{"formula": "Ga2TeSe", "sg": "R3m", "xc": "PET-OMAD-S+D3(BJ) (machine-learned potential)", "mean atomic volume [Å^3/atom]": 25}
{"formula": "rocksalt indium antimonide", "sg": "Fm-3m, no. 225", "xc": "PBEsol+D3(BJ)", "mean atomic volume [Å^3/atom]": 26, "lab value": "InSb (F-43m): volume 33.98 Å³/atom (diffraction)"}
{"formula": "Zr₃TeSe₃S₂", "sg": "R3, no. 146", "xc": "PBEsol", "mean atomic volume [Å^3/atom]": 25}
{"formula": "KSrCl₃", "sg": "P4/mbm, no. 127", "xc": "PET-OMAD-S (machine-learned potential)", "mean atomic volume [Å^3/atom]": 32}
{"formula": "Al2O3", "sg": "R-3", "case": "+2% uniaxial strain along [0001]", "xc": "PBEsol", "mean atomic volume [Å^3/atom]": 9, "lab value": "unstrained Al2O3 (R-3c): volume 8.50 Å³/atom (diffraction)"}
{"formula": "KLaFeBiO₆", "sg": "F-43m, no. 216", "xc": "PBEsol", "mean atomic volume [Å^3/atom]": 13}
{"formula": "TiCd", "sg": "Pm-3m, no. 221", "xc": "MACE-MPA-0 (machine-learned potential)", "mean atomic volume [Å^3/atom]": 19, "lab value": "TiCd (P4/nmm): volume 18.88 Å³/atom (diffraction)"}
{"formula": "Sn3S2Se", "sg": "C2/m", "case": "C2/m order", "xc": "SevenNet-0 (machine-learned potential)", "mean atomic volume [Å^3/atom]": 26}
{"formula": "SnGe₂Si₂", "sg": "R3m, no. 160", "xc": "GFN1-xTB (tight binding)", "mean atomic volume [Å^3/atom]": 25}
{"formula": "PtNiSi₂", "sg": "Pmn2₁, no. 31", "case": "at p = 12 GPa", "xc": "PBEsol", "mean atomic volume [Å^3/atom]": 13}
{"formula": "MgCd₂ZnSe₄", "sg": "Pm, no. 6", "xc": "PBE", "mean atomic volume [Å^3/atom]": 27}
{"formula": "beta-NaFeO2-type magnesium silicon nitride", "case": "+2.4% uniaxial deformation along [010]", "xc": "PET-OMat-S (machine-learned potential)", "mean atomic volume [Å^3/atom]": 11}
{"formula": "monoclinic indium monoselenide", "sg": "C2/m, no. 12", "case": "(001) plane strained biaxially by +3.6%", "xc": "r2SCAN+rVV10", "mean atomic volume [Å^3/atom]": 27}
{"formula": "tetragonal zirconium oxysulfide", "sg": "P4/nmm, no. 129", "case": "-1% uniaxial deformation along [110]", "xc": "PBE", "mean atomic volume [Å^3/atom]": 14, "lab value": "unstrained ZrOS (P213): volume 15.40 Å³/atom (diffraction)"}
{"formula": "Si₂GeO₆", "sg": "C222, no. 21", "case": "(010) plane strained biaxially by +1%", "xc": "r²SCAN", "mean atomic volume [Å^3/atom]": 15}
{"formula": "IrIn3", "sg": "P42/mnm", "xc": "LDA", "mean atomic volume [Å^3/atom]": 22}